Computed values

With PET-OMat-S (machine-learned potential), we obtain for CuInZrSe3 in P2_1/m, No. 11 a formation enthalpy of -0.83 eV atom⁻¹.

With PET-OMat-S (machine-learned potential), we obtain for InAu5Al in P4/mmm, No. 123 a bulk modulus B of 106 GPa.

Calculations on Lu2TiCo3 in P2/m with r²SCAN (remark: doubtful) yield a total magnetic moment per atom of 0.26 Bohr magnetons per atom.

Calculations on M'-LuTaO4 in P2/c, No. 13 (biaxial ε∥ = -1.2%, (100) plane) with r²SCAN yield an atomic volume of 11.7 Å^3/atom. In the lab, unstrained LuTaO4 (P2/c) shows a volume of 11.92 Å³/atom (diffraction).

With PET-OMat-S (machine-learned potential), we obtain for NbMo2 in P4/mmm, No. 123 (remark: without LO-TO splitting) a maximum zone-center phonon frequency (no LO-TO splitting) of 252 cm-1.

Calculations on Sn3Pb2Si3 in Amm2 (at 2 GPa) with HSE06 yield a lowest Γ-point phonon frequency excluding acoustic modes (imaginary reported as negative) of 17.69 cm-1.

Calculations on SnGe2 in P-3m1 (-1% biaxial strain in the (0001) plane) with HSE12 yield a computed energy gap of 0.00 eV.

With SG4, we obtain for NbPdGa in P-6m2, No. 187 a formation enthalpy of -0.47 eV atom⁻¹.

Calculations on TaMo7 in P4/mmm with LDA yield a DOS near EF (about ±0.2 eV) of 0.538 states/eV per atom.

Calculations on β-MnB (biaxial ε∥ = +1%, (100) plane) with PET-OMat-S (machine-learned potential) (remark: without LO-TO splitting) yield a maximum zone-center phonon frequency (no LO-TO splitting) of 737 cm-1.

With PBEsol, we obtain for In2Al3P5 in I-4m2, No. 119 a static dielectric constant κ of 11.7.

With MACE-MPA-0 (machine-learned potential), we obtain for BaSiP2O8 in C2/m, No. 12 a formation enthalpy of -2.77 eV atom⁻¹.

Calculations on Hf3Zn2In in P4/mmm (+1% uniaxial strain along [001]) with HSE06 yield a lowest Γ-point phonon frequency excluding acoustic modes (imaginary reported as negative) of 61.21 cm-1.

With rVV10, we obtain for Hf2SnS6 in C2/m, No. 12 an effective mass of electrons of 0.55 m₀.

Calculations on BaMgO2 in P4/nmm, No. 129 with SevenNet-l3i5 (machine-learned potential) (remark: doubtful: the cell is unstable against strain in DFT) yield an elastic stiffness c11 of 95.64 GPa, an elastic stiffness c12 of 157.2 GPa, an elastic stiffness c13 of 42.95 GPa, an elastic stiffness c33 of 157.8 GPa and an elastic stiffness c44 of 37.59 GPa.

With MACE-MPA-0 (machine-learned potential), we obtain for Nb10MnRe in I4/mmm (remark: without LO-TO splitting) a maximum zone-center phonon frequency (no LO-TO splitting) of 239 cm-1.

Calculations on Nb2MoZn in P4/mmm, No. 123 with r²SCAN-L yield a formation enthalpy of -0.07 eV atom⁻¹.

With SevenNet-l3i5 (machine-learned potential), we obtain for RbNa2As in Fm-3m, No. 225 an atomic volume of 27.5 Å^3/atom.

With r²SCAN+rVV10, we obtain for PtAlF6 in C2/m (on the lattice of PtInF6) (remark: doubtful: the average over energy may be far from the value at the Fermi level itself, and can even change the other way) a DOS near EF (about ±0.2 eV) of 0.690 states/eV per atom.

Calculations on MgIn2SnS4 in I-42m, No. 121 with rev-vdW-DF2 yield an atomic volume of 24.6 Å^3/atom.

With HSE06, we obtain for wurtzite ZnO in P63mc an atomic volume of 11.9 Å^3/atom. Experiment gives it a volume of 11.80 Å³/atom (diffraction).

With EAM (force field), we obtain for B2 CoAl in Pm-3m (+3% biaxial strain in the (111) plane) a lowest Γ-point phonon frequency excluding acoustic modes (imaginary reported as negative) of 239.9 cm-1.

Calculations on GaGeIO6 in P312, No. 149 with r²SCAN+rVV10 yield an atomic volume of 12.2 Å^3/atom.

With HSE06, we obtain for Hf3SnO8 in I-42m, No. 121 (+3.6% equibiaxial strain in (001), other strain components zero) a computed Eg^dir of 4.901 eV.

With DD-r²SCANH+SOC, we obtain for monoclinic HfMo2O8 in C2/c, No. 15 (biaxial ε∥ = -2%, (001) plane) a computed Eg^dir of 5.392 eV.

Calculations on AuI in Cmme, No. 67 with rVV10 yield an atomic volume of 33.1 Å^3/atom. Experimentally, AuI (P42/ncm) has a volume of 32.48 Å³/atom (diffraction).

With rSCAN, we obtain for PbGe2S2Se in Cmc2_1, No. 36 (remark: doubtful: it includes the strain energy of another functional's geometry) a formation enthalpy of -0.34 eV atom⁻¹.

With r²SCAN, we obtain for ZrIr2Zn in P4/mmm, No. 123 a formation enthalpy of -0.73 eV atom⁻¹.

Calculations on BaSrSb2O4Cl2 in Amm2, No. 38 with LDA yield a formation enthalpy of -2.44 eV atom⁻¹.

With HSE06+D3(BJ), we obtain for Sn3GeS2Se6 in P3m1, No. 156 (-2.4% [1-100] uniaxial strain) a computed Eg^dir of 1.081 eV.

With SOGGA11, we obtain for corundum-type V2O3 in R-3c (+2.4% uniaxial strain along [0001], other dimensions held) a computed energy gap of 0.00 eV. As measured, unstrained V2O3 (monoclinic, antiferromagnetic insulator, C2/c) has a band gap of 0.75 eV (single crystal, optical conductivity).

With r²SCAN+SOC, we obtain for YPt4CuGa2 in P4/mmm, No. 123 an atomic volume of 15.7 Å^3/atom.